First-principles data

Formula  Symmetry  System  expt.  Method  Computed bandgap energy [eV]
sulvanite Cu3VS4  P-43m  -  band gap 1.55 eV (powder, optical spectroscopy)  r2SCANh  1.86
orthorhombic magnesium tin nitride  -  start: r²SCAN  MgSnN2 (alloy, Fm-3m): band gap 2.3 eV  GW (G₀W₀@r2SCAN)  2.61
protactinium technetium germanide PaTcGe  Pnma  -  -  DFT (PBEsol)  0.00
rubidium sodium gallium phosphide Rb4NaGaP2  Ibam  -  -  r2SCAN meta-GGA  0.00
AlSb  P63mc  -  AlSb (phase not stated): band gap 1.6 eV (indirect, conduction minimum at X)  r2SCAN meta-GGA  1.45
alpha-lead dioxide  -  -  PbO2 (β, P42/mnm): optical gap 1.7 eV  HSE06 hybrid DFT  0.20
β-boron oxide  Cmc21  -  B2O3 (amorphous): optical gap 7.2 eV  DD-RSH-CAM  12.97
hafnium carbodiimide  P21/c  -  -  DD-r2SCANH with spin-orbit coupling  3.44
ZnGe5As2  P-4m2  -  -  HSE06 hybrid DFT  0.10
Mg2CuIn  P4/mmm  -  -  DFT (PBEsol)  0.00
Pd3SnO8  P2/m  -  -  r2SCAN meta-GGA  1.02
nitryl fluoride  C2/c  -  -  r2SCAN+rVV10  4.94
MgRu2O8  P1  -  -  r2SCAN+rVV10  0.15
copper zinc selenide CuZnSe2  I-42d  -  -  r2SCAN meta-GGA  0.00
hafnium zirconium oxide HfZrO  Cmmm  -  -  r2SCANh  0.00
sodium vanadium molybdenum oxide NaVMoO6  P1  -  -  r2SCAN+rVV10  2.26